First-principles data

In the lab, PbHfO3 (perovskite, Pbam) shows a band gap of 3.4 eV (optical measurement). With DFT-HSE06, we obtain for PbHfO3 (No. 160) a theoretical band gap of 4.09 eV. With HISS+SOC, we obtain for Pb3MgS2Se2 (No. 166) (with the lattice vectors of Pb3CdS2Se2) a theoretical band gap of 0.57 eV.